Simulation summary

## EuGa4 (I4/mmm), (100) surface, 4.3 Å film
SevenNet-0 (machine-learned potential) results
specific surface energy: 0.6 J m⁻²

## Zn3BeS4 (No. 42)
DFT (r2SCAN) results
mean atomic volume: 18 Å³/atom

## MgPb3Sn2S6 (P3m1), Ge substituting for Pb (site 1 of 3), 1 in 9
hybrid DFT (HSE06) results
computed largest gap near E_F: 0.623 eV
computed occupied-unoccupied gap: 0.623 eV

## (1 0 0)-oriented GaCd2AgS4 surface (No. 121), 14.4 Å slab
HSE12 results
computed lowest direct band-gap energy E_dir: 2.544 eV
lab value: bulk GaCd2AgS4 (Pmn21): band gap = 2.28 eV (single crystal, 297 K, optical absorption edge)